Calculated properties

Task: estimate the DFT (PBE) result for a (110) film of GaN (≈8-Å-thick layer).
Answer: computed minimum direct band gap 1.516 eV

Task: estimate the DFT (PBE) result for demicheleite-(I) (BiIS) (space group Pnma).
Answer: computed minimum direct band gap 1.760 eV
In the lab, it shows a smallest direct gap of 1.63 eV (room-temperature photoluminescence peak).

Q: What does PBE0@PBE give for the (100) surface of SnGeO4 (space group Cmmm) (9.8 Å film)?
A: The computed minimum direct band gap is 2.665 eV.

Q: What does PBEsol+D3(BJ) give for a (001)-oriented surface of strontianite (CO3Sr) (space group Pnma) (8.4 Å slab) (remark: doubtful)?
A: The computed minimum direct band gap is 4.391 eV.